Calculated properties

| Compound | Symmetry | System | Method | Remark | Result | experimental value |
|---|---|---|---|---|---|---|
| Ti3Mo3CN2 | P31m, #157 | - | PBEsol | - | frequency of the lowest Γ-point optical mode (negative values denote imaginary frequencies) 193.9 cm^-1 | - |
| Ca3Au2Zn2Sb4 | P-3m1, #164 | (0001) biaxial strain, ε = -2.4% | r2SCAN | - | a-axis lattice constant 4.478 angstrom; c-axis length 15.88 angstrom; theoretical density 6.817 g/cm^3; mean nearest-neighbour distance 2.805 angstrom; minimum first-shell distance around Sb 2.616 angstrom; distance from Sb to its farthest first-shell neighbor 2.788 angstrom | - |
| TiSn3S4Te4 | C2 | +1.5% biaxial strain in the (100) plane | SCAN | - | calculated energy gap 0.00 eV | - |
| Ba4Mg4AsP3O2 | Amm2 | -1.5% biaxial strain in the (010) plane | HSE06 | - | calculated energy gap 0.90 eV | - |
| Cs5KAs2 | P-6m2, #187 | - | PBEsol | - | average DOS within approximately ±0.2 eV of the Fermi level 0.257 states/eV per atom | - |
| Fe5Ga2Si | I4/mmm, #139 | - | PBEsol | - | average volume per atom 10.9 Å³ per atom | - |
| Ti2PdNiSi4 | Pm, #6 | -3.6% [010] uniaxial strain | r2SCAN | - | a-axis lattice constant 4.973 angstrom; cell length b 3.691 angstrom; c-axis length 6.007 angstrom; theoretical density 5.661 g/cm^3; mean nearest-neighbour distance 2.421 angstrom; minimum first-shell distance around Si 2.332 angstrom | - |
| CsKSe | P4/nmm, #129 | at the lattice parameters of CsTlSe | AM05 | - | absorption edge at α = 10 μm⁻¹ 3.189 eV; spectral reflectance at 589 nm 15.08 %; refractive index at 589 nm 2.270; optical extinction coefficient at a wavelength of 589 nm 0.002; refractive index at 193 nm 1.077; optical extinction coefficient at a wavelength of 193 nm 0.912 | - |
| NbMo | C2/m | - | PBEsol | - | Debye temperature Θ_D from the average sound velocity 387.5 K | Nb0.5Mo0.5 (alloy, bcc, Im-3m): Debye temperature 380 K (calorimetric) |
| K2NbBr2I4 | I4/mmm, #139 | - | PBEsol | - | average volume per atom 35.9 Å³ per atom | - |
| Al6N4PAs | P3m1, #156 | - | r2SCAN | - | average DOS within approximately ±0.4 eV of the Fermi level 0.076 states/eV per atom; G_Hill 68.52 GPa; Young's modulus (Voigt–Reuss–Hill average) 176.4 GPa; elastic stiffness constant C11 233.4 GPa; elastic stiffness constant C12 73.65 GPa; elastic stiffness constant C13 94.98 GPa | - |
| YAl2CNO | R-3m, #166 | - | MACE-MPA-0+D3(BJ) (machine-learned potential) | - | average volume per atom 12.1 Å³ per atom | - |
| Ni3AlGa2 | P4/mmm, #123 | external pressure of 2.5 GPa | PET-OMat-S (machine-learned potential) | - | average volume per atom 12.0 Å³ per atom | - |
| C3I3N3 | R-3c, #167 | external pressure of 4.5 GPa | TASK | - | calculated min. direct gap 2.804 eV | - |
| TaFeNi2 | P4/mmm, #123 | - | r2SCAN | - | theoretical density 12.11 g/cm^3; mean nearest-neighbour distance 2.533 angstrom; a-axis lattice constant 3.583 angstrom; c-axis length 3.783 angstrom; shortest distance between nickel and a neighbouring atom 2.533 angstrom | - |
| C5H10N2S2 | C2/c | - | HSE06+D3 | - | a-axis lattice constant 10.44 angstrom; cell length b 8.804 angstrom; c-axis length 7.549 angstrom; theoretical density 1.556 g/cm^3; mean nearest-neighbour distance 1.205 angstrom; β (conventional cell) 93.85 degrees | a = 10.321, b = 8.881, c = 7.556 Å (120 K, X-ray diffraction, on the paper's own axes) |
| SrMgPd2Cd | I-4m2, #119 | - | r2SCAN | - | theoretical density 6.497 g/cm^3; mean nearest-neighbour distance 2.821 angstrom; a-axis lattice constant 4.311 angstrom; c-axis length 12.03 angstrom; average distance from the Cd site to its 4 nearest neighbors 2.731 angstrom | - |
| CdPb5O6 | - | 2D slab | r2SCAN | - | mean nearest-neighbour distance 2.251 angstrom; thickness d from the bottommost to the topmost atom 2.484 angstrom; a-axis lattice constant 4.260 angstrom; cell length b 11.50 angstrom; average distance from the Pb site to its 4 nearest neighbors 2.334 angstrom | - |
| Mg2ScWO6 | R3 | R3 order with 12% unlike pairs | SOGGA | doubtful: it includes the strain energy of another functional's geometry | energy difference ΔE with respect to the R3 arrangement having 100% dissimilar-atom pairs 157.8 meV per atom | - |
| Hg2Cd4S3Se3 | P3m1, #156 | (0001) biaxial strain, ε = -0.8% | Stillinger-Weber (force field) | - | ΔE vs. the undeformed cell 1.266 meV per atom; average in-plane normal stress (+ tensile, − compressive) -0.972 GPa | - |
| Rh4Co5Ni | P-6m2, #187 | - | LDA | doubtful: it includes the strain energy of another functional's geometry | ΔH_f 0.10 eV per atom | - |
| Pt5Se6Te4 | P-3m1, #164 | +1.5% [1-100] uniaxial strain | HSE06+D3(BJ) | - | average DOS within approximately ±0.4 eV of the Fermi level 0.272 states/eV per atom | - |
| antiferrodistortive STO | - | (110) biaxial strain, ε = -0.75% | SevenNet-l3i5+D3(BJ) (machine-learned potential) | - | ΔE vs. the undeformed cell 1.515 meV per atom; average in-plane normal stress (+ tensile, − compressive) -2.735 GPa | - |
| TiAl2 | I41/amd, #141 | (001) biaxial strain, ε = -1.5% | LDA | - | calculated energy gap 0.00 eV | - |
| BaBi2 | C2/m, #12 | - | r2SCAN+SOC | - | calculated energy gap 0.00 eV | - |
| Hg5Cd2Te7 | R-3m | - | PBEsol | - | average DOS within approximately ±0.4 eV of the Fermi level 0.476 states/eV per atom | - |
| TaMoNiAl | F-43m, #216 | - | EAM (force field) | - | average volume per atom 15.7 Å³ per atom | - |
| Au3Cu3Ga2 | Pmmm | - | r2SCAN | - | compression modulus 143 GPa | - |
| orthorhombic copper germanate | - | [001]–[100] shear strain: +3% | r2SCAN+D3(BJ) | - | mean nearest-neighbour distance 1.792 angstrom; minimum first-shell distance around Cu 1.933 angstrom; distance from Cu to its farthest first-shell neighbor 1.940 angstrom | - |
| Sc2TaMn2 | Cmmm | - | MACE-MPA-0 (machine-learned potential) | - | ΔH_f -0.07 eV per atom | - |
| MgIrSn2 | Cmcm, #63 | - | r2SCAN | - | average volume per atom 20.4 Å³ per atom | - |
| Ga2As2Se3Te3 | P2/m, #10 | - | MS0 | - | average DOS within approximately ±0.2 eV of the Fermi level 0.354 states/eV per atom | - |